DFT-HSE06 run on NiFe (space group P42/mmc), started as P42/mmc finished: calculated band gap = 0.00 eV
HSE03 run on Co2Ni3Pt2 (space group No. 12) (remark: doubtful: it relaxed to a cell whose proportions differ from the given one's by over 8%) finished: calculated band gap = 0.00 eV
HSE06+D3 run on HfS8SnTi2 (space group No. 156), external pressure of 3 GPa finished: calculated band gap = 0.98 eV
r²SCAN+SOC run on CCoFe2Sc (space group No. 123) finished: calculated band gap = 0.00 eV
DFT-HSE06 run on HfPd4Al3 (space group R-3m), -3% biaxial strain in the (0001) plane finished: calculated band gap = 0.00 eV
DFT-PBEsol run on C8Nb3Si5 (space group No. 156), external pressure of 2 GPa finished: calculated band gap = 0.00 eV
PBEsol+D3(BJ) run on AlBPSb (space group No. 6), under biaxial strain of -3% in the (001) plane finished: calculated band gap = 0.00 eV
PBEsol+D3(BJ) run on Cu2AsCl (space group P3m1) finished: calculated band gap = 0.00 eV
DFT-r2SCAN run on orthorhombic tridymite (O2Si) (space group No. 20) finished: calculated band gap = 6.27 eV; vs observed: O2Si (phase not stated): band gap = 9.0 eV (300 K)
DFT-HSE06 run on As2FeLi4 (space group No. 71) finished: calculated band gap = 0.00 eV
HSE06+D3(BJ) run on AuHSe (space group No. 2) finished: calculated band gap = 0.00 eV
optB86b-vdW run on MoNbS8W2 (space group No. 156) finished: calculated band gap = 0.00 eV
DFT-PBEsol run on tetragonal perovskite BaO3Ti, ε_[110] = -2.4%, uniaxial finished: calculated band gap = 1.82 eV; vs observed: unstrained BaO3Ti (tetragonal, P4mm): band gap = 3.3 eV
HSE06+D3(BJ) run on Bi3InSe6 (space group R-3m), R-3m order with 17% unlike pairs finished: calculated band gap = 0.97 eV; vs observed: Bi1.5In0.5Se3 (alloy, R-3m): band gap = 0.6 eV (film, optical)
DFT-HSE06 run on GeSc4Se7 (space group No. 164) finished: calculated band gap = 1.63 eV
DFT-HSE06 run on O7PV3 (space group No. 160), moments aligned ↑↑↓ finished: calculated band gap = 2.93 eV
DFT (LDA) run on Cd2O8SiSn2 (space group No. 12) finished: calculated band gap = 0.97 eV
WC run on Ag2O (space group No. 227) finished: calculated band gap = 0.93 eV; vs observed: Ag2O (Pn-3m): band gap = 1.4 eV
DFT-PBEsol run on ordered Mg0.25Cd0.25Zn0.5Se (space group No. 121) finished: calculated band gap = 1.28 eV
DFT-r2SCAN run on Co6Ta7 mu phase, ε_[0001] = +2%, uniaxial finished: calculated band gap = 0.00 eV
DFT-HSE06 run on Co4Ni5In (space group P4/mmm) (remark: doubtful: the cell isn't fully relaxed) finished: calculated band gap = 0.00 eV
DFT-HSE06 run on Sr2Rh2GeSi (space group P4mm), -3% biaxial strain in the (001) plane, other dimensions held finished: calculated band gap = 0.00 eV
AM05 run on ordered Sc0.25Al0.75N (space group No. 160), under biaxial strain of -2.25% in the (11-20) plane finished: calculated band gap = 2.87 eV
DFT-HSE06 run on CuScSeTe (space group No. 160), ε_[11-20] = -3%, uniaxial finished: calculated band gap = 0.52 eV
DFT-HSE06 run on Bi2CaLi4 (space group No. 166) finished: calculated band gap = 0.99 eV
optPBE-vdW run on Be2Mg3Se2Te3 (space group No. 44) finished: calculated band gap = 2.21 eV
DD-PBE0 run on Y2O2Te (space group I4/mmm) finished: calculated band gap = 1.86 eV
DFT-r2SCAN run on Al5TiW2 (space group No. 123), ε_[110] = +0.5%, uniaxial finished: calculated band gap = 0.00 eV
r²SCAN+rVV10+SOC run on C10H10F6ClN2P (space group No. 12) finished: calculated band gap = 4.57 eV
DFT-r2SCAN run on Pd2Ta3 (space group No. 139), under biaxial strain of -3% in the (100) plane finished: calculated band gap = 0.00 eV
r²SCAN+rVV10 run on Cl2Sr2Te (space group No. 164), lattice parameters set to Ca2TeCl2 values finished: calculated band gap = 3.14 eV
DFT-HSE06 run on I4Li2Sn (space group No. 1), P1-ordered, unlike-pair fraction 62% finished: calculated band gap = 2.54 eV